First-principles data

When InZnLu6C2 [#123] (applied [001]–[110] shear of +2.25%) is calculated with GGA-PBEsol, the density of states within about 0.2 eV of the Fermi level is 0.692 states/eV per atom, the energy relative to the unstrained cell is 2.044 meV/atom and the shear stress is 1.403 GPa. We ran PET-MAD-S 1.6 (machine-learned potential) on CsNaGeH6 [#216] and found that its volume is 16 Å³/atom. When Ga3InSe3S [#156] is calculated with PET-MAD-S 1.6+D3(BJ) (machine-learned potential), the shear modulus (Hill average) is 19.67 GPa, the Young's modulus (Hill average) is 49.36 GPa, the elastic constant C11 is 92.98 GPa, the elastic constant C12 is 26.95 GPa, the elastic constant C13 is 11.94 GPa and the elastic constant C33 is 42.10 GPa. When ScRe6Ge6 [P6/mmm] is calculated with GGA-PBE, the volume is 16 Å³/atom. We ran PET-OMat-S (machine-learned potential) on IrO2 (iridium oxide) [#205] (+1% biaxial strain parallel to (111)) and found that its volume is 10 Å³/atom. Experiment gives unstrained IrO2 (P42/mnm) a volume of 10.68 Å³/atom (diffraction). When Pb4P [#139] is calculated with PET-MAD-S 1.6 (machine-learned potential), the bulk modulus is 30 GPa. We ran MACE-MPA-0 (machine-learned potential) on CdMg4S5 [#160] and found that its elastic constant C44 is 15.84 GPa, its Poisson's ratio (Hill average) is 0.351, its longitudinal speed of sound in a polycrystal is 5.564 km/s, its transverse speed of sound in a polycrystal is 2.662 km/s and its elastic Debye temperature is 309.8 K. When YCd2CP [#99] is calculated with PET-OMAD-S (machine-learned potential), the lowest optical phonon at the zone centre (negative if imaginary) is 31.92 cm⁻¹. When SnTiBa2O6 [#25] (at a pressure of 6 GPa) is calculated with GGA-PBE, the calculated band gap is 2.1 eV. When HfTa2NbO8 [Imm2] (-2% uniaxial strain along [010]) is calculated with r²SCAN, the lattice constant a is 6.793 Å, the lattice constant b is 6.800 Å, the lattice constant c is 6.158 Å, the density is 8.888 g/cm³, the mean distance to the nearest neighbour is 2.001 Å and the shortest distance from Ta to its first shell of neighbours is 1.932 Å. We ran PW91 on WReS4 [P-6m2] and found that its magnetic moment is 0.1 μB/atom. We ran r²SCAN on ZnAgZrC2 [#119] (-0.8% biaxial strain parallel to (001)) and found that its volume is 19 Å³/atom. When Ni2NbZr [#6] (-2.4% strain applied along the [010] axis) is calculated with GGA-PBEsol, the density of states within about 0.2 eV of the Fermi level is 1.102 states/eV per atom, the mean Fermi velocity is 1.999 10⁵ m/s, the energy relative to the unstrained cell is 3.359 meV/atom and the uniaxial stress, positive in tension is -2.790 GPa. When W2SSe3 [#156] (uniaxial ε_[1-100] = +1%, ε⊥ = 0) is calculated with LDA, the calculated band gap is 0.7 eV. When cubic ZrO2 [Fm-3m] is calculated with HSE06@PBE, the calculated smallest direct gap is 5.705 eV. Measurements on ZrO2 (monoclinic, P21/c) find a smallest direct gap of 5.3 eV (electron energy loss spectroscopy). When GeSi2 [#8] (uniaxial ε_[100] = +2%, ε⊥ = 0) is calculated with PET-MAD-S 1.6 (machine-learned potential), the energy relative to the unstrained cell is 4.103 meV/atom and the uniaxial stress, positive in tension is 3.120 GPa. When ReZrS2Te2 [#187] (at a pressure of 1 GPa) is calculated with rev-vdW-DF2, the volume is 22 Å³/atom. When TiTaRuCo5 [Pmm2] is calculated with LDA, the volume is 11 Å³/atom. When rock salt tin telluride [#225] (+1.5% biaxial strain parallel to (001)) is calculated with GGA-PBEsol, the energy relative to the unstrained cell is 5.746 meV/atom and the mean in-plane stress, positive in tension is 1.907 GPa. We ran PET-OMat-S (machine-learned potential) on CuNi2Mn [#65] (uniaxial ε_[100] = +1%, ε⊥ = 0) (remark: doubtful: it relaxed to a cell whose proportions differ from the given one's by over 8%) and found that its energy relative to the unstrained cell is 0.961 meV/atom and its uniaxial stress, positive in tension is 2.591 GPa. We ran SevenNet-l3i5 (machine-learned potential) on Ni3Pd3CoMn [#25] and found that its bulk modulus is 158 GPa. When CdHgZnTe3 [P3m1] is calculated with r²SCAN, the bulk modulus is 43 GPa. When Ba2LaCu3O7 [Pmmm] (+3% biaxial strain in the (001) plane) is calculated with r²SCAN, the calculated band gap is 0.0 eV. We ran GGA-PBE on CdSn2MgS4 [#65] (at a pressure of 6 GPa) and found that its calculated band gap is 0.0 eV. When rock salt hafnium nitride (+2.4% biaxial strain parallel to (001)) is calculated with GGA-PBEsol, the density of states within about 0.2 eV of the Fermi level is 0.306 states/eV per atom, the mean Fermi velocity is 10.65 10⁵ m/s, the energy relative to the unstrained cell is 25.84 meV/atom and the mean in-plane stress, positive in tension is 14.70 GPa. We ran GGA-PBE on CrTaO4 [Cmmm] and found that its largest spin moment on one atom is 2.784 μB. When Ge3Sn3N8 [#146] is calculated with PET-OMat-S (machine-learned potential), the lowest optical phonon at the zone centre (negative if imaginary) is 90.62 cm⁻¹. When Al2Ga4P5As [#8] (-2% biaxial strain parallel to (001)) is calculated with PET-MAD-S 1.6 (machine-learned potential), the energy relative to the unstrained cell is 8.358 meV/atom and the mean in-plane stress, positive in tension is -3.263 GPa. We ran GFN1-xTB (tight binding) on BN (boron nitride) [#187] (+2% biaxial strain parallel to (0001)) (remark: doubtful) and found that its electron effective mass is 1.56 m_e. When GeSn5N8 [#82] is calculated with GGA-PBE, the lowest optical phonon at the zone centre (negative if imaginary) is 80.12 cm⁻¹. We ran SevenNet-0 (machine-learned potential) on FeCaBaH6 [#216] (remark: without LO-TO splitting) and found that its highest zone-center phonon is 1627 cm-1. We ran PET-OMAD-S+D3(BJ) (machine-learned potential) on AlIn2Sb3 [#156] and found that its shear modulus (Hill average) is 22.28 GPa, its Young's modulus (Hill average) is 57.85 GPa, its elastic constant C11 is 82.25 GPa, its elastic constant C12 is 32.78 GPa, its elastic constant C13 is 27.78 GPa and its elastic constant C33 is 88.39 GPa.